DFT results

fcc potassium metal / r²SCAN+D4 / volume: 75.5 Å³/atom [experiment: K (Im-3m): volume 72.23 Å³/atom (78 K, diffraction)]
In2AlP2As in P3m1, -1.5% biaxial strain in the (0001) plane / GFN1-xTB (tight binding) / volume: 24.1 Å³/atom
orthorhombic TaTi2VSi4 (tantalum titanium vanadium silicide) in Pmmm, no. 47 / PBE / volume: 14.6 Å³/atom
A15 V3Si in Pm-3n / MS2 / volume: 12.8 Å³/atom [experiment: volume 13.24 Å³/atom (diffraction)]
tetragonal zirconium silicon sulfide in P4/nmm, no. 129 / r2SCAN / volume: 17.1 Å³/atom [experiment: volume 16.95 Å³/atom (diffraction)]
cubic Na3OI in Pm-3m, no. 221 / PBE+D3 / volume: 20.5 Å³/atom
WZ gallium(III) arsenide / SCAN / volume: 22.8 Å³/atom [experiment: GaAs (F-43m): volume 22.59 Å³/atom (diffraction)]
orthorhombic Ga2B3P5 in Imm2, no. 44, +1.2% uniaxial strain along [001] / PET-OMAD-S+D3(BJ) (machine-learned potential) / volume: 14.2 Å³/atom
GeSi2N4 in R3m, at 10 GPa / LDA / volume: 8.4 Å³/atom
rhombohedral ordered Sn0.375Si0.625 in R3m, no. 160, +2% biaxial strain in the (0001) plane / GFN1-xTB (tight binding) / volume: 26.5 Å³/atom
tetragonal LaPd2Ge2 (lanthanum palladium germanide) in I4/mmm, no. 139 / optB88-vdW / volume: 20.2 Å³/atom
orthorhombic AlB3N4 in Imm2, no. 44, at 4.5 GPa / PET-MAD-S 1.6+D3(BJ) (machine-learned potential) / volume: 8.9 Å³/atom
Mg3Zn2O5 in C2/m, +3% uniaxial strain along [001] / PBEsol / volume: 9.7 Å³/atom
Mo6GaAs in Pm-3, +2% biaxial strain in the (001) plane / PBE / volume: 15.7 Å³/atom
cubic trizinc diarsenide in Ia-3, no. 206, -1% biaxial strain in the (001) plane / PET-OMat-S (machine-learned potential) / volume: 21.0 Å³/atom [experiment: unstrained Zn3As2 (Pn-3m): volume 19.61 Å³/atom (diffraction)]
trigonal Rb4TiPtBr12 (rubidium titanium platinum bromide) in P-3m1, no. 164 / PBEsol / volume: 32.1 Å³/atom
triclinic Y4MnCuTi2O12 in P-1, no. 2, -3% biaxial strain in the (001) plane / PBE / volume: 11.4 Å³/atom
cubic perovskite lead zirconium oxide / r2SCAN / volume: 14.4 Å³/atom [experiment: PbZrO3 (Pbam): volume 14.27 Å³/atom (100 K, diffraction)]
monoclinic Fe6Co2PtNi3 intermetallic in Pm, no. 6, +2.4% biaxial strain in the (001) plane / PBE / volume: 11.9 Å³/atom
HfZrS3Se in P3m1, +2% uniaxial strain along [0001] / MACE-MPA-0+D3(BJ) (machine-learned potential) / volume: 22.8 Å³/atom
rhombohedral ordered HgS0.5Te0.5 in R-3m, no. 166 / PET-OMat-S (machine-learned potential) / volume: 25.4 Å³/atom
CuAu-ordered GaSb0.5As0.5 in P-4m2, no. 115 / PBE / volume: 27.0 Å³/atom
monoclinic Ni9Zn3O16 (nickel zinc oxide) in C2, no. 5 / PBE+U / volume: 10.2 Å³/atom
orthorhombic Ga2AlP3 (gallium aluminum phosphide) in Imm2, no. 44 / SevenNet-0 (machine-learned potential) / volume: 20.9 Å³/atom